DFT results

ReB2-type ruthenium diboride(10-10) slab, 10.0 Å slab by HSE06 => theoretical band-gap energy 0.00 eV [experimental value: bulk RuB2 (orthorhombic layered, puckered boron honeycomb, Pmmn): band gap = 0 eV (metallic, no gap)]
Cu2 Li1 P2 Y1(10-10) slab (P-3m1), 3.4 Å slab by optB88-vdW => theoretical band-gap energy 0.00 eV